* MgZn2O3 [Imm2], at 15 GPa: DFT-r2SCAN theoretical Eg^dir 2.198 eV [measured: MgZn2O3 (alloy, P63mc): band gap 3.99 eV (film, optical transmission)]
* CsSnI2Br perovskite [P4/mmm], +1% uniaxial strain along [100]: DFT-PBEsol (remark: doubtful) E_strain 0.549 meV atom⁻¹
* NiAs-type aluminum phosphide, +1% biaxial strain in the (0001) plane: PET-OMat-S (machine-learned potential) lowest ω_opt(Γ) (< 0 if imaginary) 152.0 cm⁻¹
* anatase titanium dioxide, -2% biaxial strain in the (110) plane: LDA (VWN) (remark: doubtful) directionally averaged hole effective mass (harmonic mean) 1.384 m₀ [measured: unstrained TiO2 (anatase, I41/amd): hole mass 0.8 m_e]